Simulation summary

- ZnPd$_{2}$Au$_{5}$ (space group I4/mmm, No. 139): DFT-HSE06 density of states within about 0.2 eV of the Fermi level 0.255 states/eV per atom
- Mo$_{5}$Nb$_{4}$Ti (space group P4/mmm, No. 123): r2SCAN+rVV10 (remark: doubtful) density of states within about 0.2 eV of the Fermi level 0.829 states/eV per atom
- Al$_{2}$Ga$_{3}$N$_{4}$Sb (space group Cm, No. 8), biaxially strained by +1% in the (001) plane: DFT-PBEsol density of states within about 0.2 eV of the Fermi level 0.169 states/eV per atom, mean in-plane stress, positive in tension 2.020 GPa
- Al$_{4}$Cu$_{5}$Pt (space group P3m1, No. 156), biaxially strained by -1.2% in the (0001) plane: DFT-PBEsol (remark: doubtful) density of states within about 0.2 eV of the Fermi level 0.295 states/eV per atom
- BiZnRb (space group P4/nmm, No. 129), in the unit cell of KZnBi: DFT-r2SCAN density of states within about 0.2 eV of the Fermi level 0.106 states/eV per atom
- ZnCe$_{3}$N (space group P4/mmm, No. 123): SCAN+rVV10 density of states within about 0.2 eV of the Fermi level 1.649 states/eV per atom
- TiMoS4 (space group P-6m2), +2% biaxial strain in the (0001) plane, other dimensions held: r2SCAN+D3(BJ) density of states within about 0.2 eV of the Fermi level 0.339 states/eV per atom, energy relative to the unstrained cell 10.80 meV/atom, mean in-plane stress, positive in tension 4.771 GPa
- hexagonal close-packed molybdenum: DFT-PBEsol density of states within about 0.2 eV of the Fermi level 1.294 states/eV per atom, mean Fermi velocity 5.163 10⁵ m/s, energy relative to the bcc structure 441.8 meV/atom
- Ta5AlC2 (space group P-6m2): rSCAN density of states within about 0.2 eV of the Fermi level 0.519 states/eV per atom
- Y4SnSbS2 (space group P2/m), -2.4% biaxial strain in the (010) plane: DFT-PBEsol density of states within about 0.2 eV of the Fermi level 0.382 states/eV per atom, energy relative to the unstrained cell 10.98 meV/atom, mean in-plane stress, positive in tension -3.235 GPa
- Pd$_{3}$ZrSr$_{2}$Sb$_{4}$ (space group P$\bar{4}$m2, No. 115): DFT (LDA) density of states within about 0.2 eV of the Fermi level 0.403 states/eV per atom
- Ni (nickel) (space group Im$\bar{3}$m, No. 229): DFT (LDA) density of states within about 0.2 eV of the Fermi level 1.948 states/eV per atom, mean Fermi velocity 2.479 10⁵ m/s, spin polarisation near the Fermi level -42.49 %, largest spin moment on one atom 0.450 μB, energy relative to the fcc structure 106.4 meV/atom; vs observed: Ni (Fm-3m): ordered moment = 0.62 μB (for Ni, neutron scattering)